Computed values

r2SCAN meta-GGA run on triclinic La6Sn2Te3S (P-1), point defect Sr_{La} (next to 2 S, 1 Sn and 3 Te), 1 in 18 finished: energy of substitution = -0.02 eV
HSE12 run on cubic zinc dioxide, (001) face, 9.8 Å film finished: E_vac − E_CBM = 1.97 eV
sX-LDA run on orthorhombic MgZnS2 (Pmc21), (010) face, 20.3 Å film finished: E_vac − E_CBM = 3.50 eV
rev-vdW-DF2 run on 1T-chromium ditelluride, point defect V_{Cr}^{0}, 27-atom cell, Cr-rich finished: formation energy E_f = 1.61 eV
HSE06 hybrid DFT run on trigonal Nb5WC3N3 (P3m1) finished: N(E) within ~0.4 eV of EF = 0.284 states/eV per atom
HSE06+D3(BJ) run on monoclinic Sn4S7Te (Pm), point defect Sn_{S}^{0} (site 4 of 7), 24-atom cell finished: N(E) within ~0.4 eV of EF = 0.157 states/eV per atom
r2SCAN meta-GGA run on tetragonal BaAg2GaSn (P4/nmm), (100) face, 11.8 Å film finished: mean distance to the closest neighbouring atom = 2.853 Å, film thickness t from the outermost nuclear positions = 9.828 Å, shortest interatomic distance = 2.590 Å
DFT (PBEsol) run on monoclinic W2Mo2Co (Cm), (010) face, 9.4 Å film (remark: doubtful) finished: N(E) within ~0.2 eV of EF = 0.933 states/eV per atom, spin polarization near EF = 0.54 %, largest local spin magnetic moment μ_spin = 1.063 μ_B
HSE06+D3 run on monoclinic Hf3Zr2SSe9 (Cm), free-standing 2D crystal, 2 layers finished: mean distance to the closest neighbouring atom = 2.639 Å, vertical height h between the lowest and highest atoms = 9.489 Å, average spacing between neighboring layers = 6.309 Å
HSE06 hybrid DFT run on rhombohedral double perovskite Ba2BiTaO6, point defect Li_{Bi}, 1 in 4 finished: computed widest DOS gap near the Fermi level EF = 2.940 eV, computed occupied-unoccupied gap = 0.000 eV [measured: Ba2BiTaO6 (R-3): band gap 3.2 eV (film, 40 nm, optical absorption)]
HSE06 hybrid DFT run on orthorhombic CaAg2GeS4 (I222), (100) face, 6.8 Å film finished: computed E_gap = 2.29 eV
HSE06 hybrid DFT run on monoclinic TaMoCuAl8 (Cm), point defect V_{Al}^{0} (next to 8 Al, 2 Mo and 2 Ta), 33-atom cell (remark: doubtful: the average over energy may be far from the value at the Fermi level itself, and can even change the other way) finished: N(E) within ~0.4 eV of EF = 0.229 states/eV per atom
EAM (force field) run on rhombohedral CoPt2Ni (R-3m), (11-20) face, 12.0 Å film finished: surface energy γ = 2.63 J/m²
rVV10 run on orthorhombic indium sulphide (Pbam), free-standing 2D crystal, 2 layers finished: CBM effective mass = 0.25 m_e
DFT (PBEsol) run on tetragonal Cr5MnSi2 (P-4m2) finished: N(E) within ~0.4 eV of EF = 0.764 states/eV per atom
WC run on orthorhombic In3AlN2P2 (Pmm2), point defect P_{Al}^{0}, 32-atom cell finished: N(E) within ~0.4 eV of EF = 0.097 states/eV per atom
r2SCAN meta-GGA run on monoclinic zirconium triselenide (P21/m), point defect Fe_{Zr}, 1 in 8 (remark: doubtful: it includes the strain energy of another functional's geometry) finished: energy of substitution = 4.92 eV
DFT (PBEsol) run on RbMgRhCl6 (P312) finished: volume per atom = 27.6 A^3/atom
r2SCAN meta-GGA run on tetragonal LiCaN (P42/mmc), point defect V_{Ca}^{0}, 24-atom cell finished: average nearest-neighbor outward relaxation at the defect site = 0.169 Å, largest displacement magnitude among host-lattice atoms = 0.170 Å
HSE06 hybrid DFT run on Rb2N3I (P4/mbm), (100) surface, 9.3 Å film finished: surface energy γ = 0.14 J/m²
AM05 run on hexagonal ScNbN2 (P63/mmc), (11-20) face, 6.1 Å film finished: E_vac − EF = 2.62 eV
r2SCAN meta-GGA run on trigonal LaVN2 (P31) finished: N(E) within ~0.4 eV of EF = 0.590 states/eV per atom
HISS run on ZrIn2, slab model of the (001) surface, about 14 Å thick finished: E_vac − EF = 3.90 eV
PET-OMAD-S (machine-learned potential) run on tetragonal Au2AgIn (I-4m2) finished: lowest zone-center optical phonon frequency (negative if imaginary) = 66.17 cm⁻¹
r2SCAN meta-GGA run on BaSrCdHg3 (R3m) finished: N(E) within ~0.4 eV of EF = 0.658 states/eV per atom, excess enthalpy over a mechanical mixture of F-43m BaSrHg4 and F-43m BaSrCd4 = -13.12 meV per atom
HSE06 hybrid DFT run on tetragonal VCr2Mn3 (P4/mmm), point defect Vac_{Mn}^{0} (next to 4 Cr and 4 V), 24-atom cell (remark: doubtful: a missing or small moment may come from starting with too little spin, or none) finished: N(E) within ~0.4 eV of EF = 0.780 states/eV per atom
DFT (PBEsol) run on Ti2GaC MAX phase, (10-10) face, 7.9 Å film finished: surface energy γ = 2.75 J/m²
HSE06 hybrid DFT run on hexagonal Zr4SnPN2 (P-6m2), point defect O_{i}^{0}, 32-atom cell finished: N(E) within ~0.4 eV of EF = 0.284 states/eV per atom
DFT-LDA run on SnGe5 (Cmc21), (100) surface, 12.3 Å film, hydrogen-capped finished: IP = 4.45 eV
TM run on K2RuCl4Br2 (I4/mmm), (101) surface, 11.4 Å film finished: N(E) within ~0.2 eV of EF = 0.377 states/eV per atom, spin polarization near EF = -99.92 %, largest local spin magnetic moment μ_spin = 1.467 μ_B
BEEF-vdW run on orthorhombic ScFeCo2Sb2 (Pmn21), (010) face, 8.2 Å film (remark: doubtful: it includes the strain energy of another functional's geometry) finished: surface energy γ = 1.37 J/m²
PBEsol+D3(BJ) run on monoclinic Cu2CdSiS3Te (Cm), point defect Bi_{S} (site 1 of 2), 1 in 12 (remark: doubtful) finished: net spin magnetisation per cell = 0.001 μ_B, largest local spin magnetic moment μ_spin = 0.000 μ_B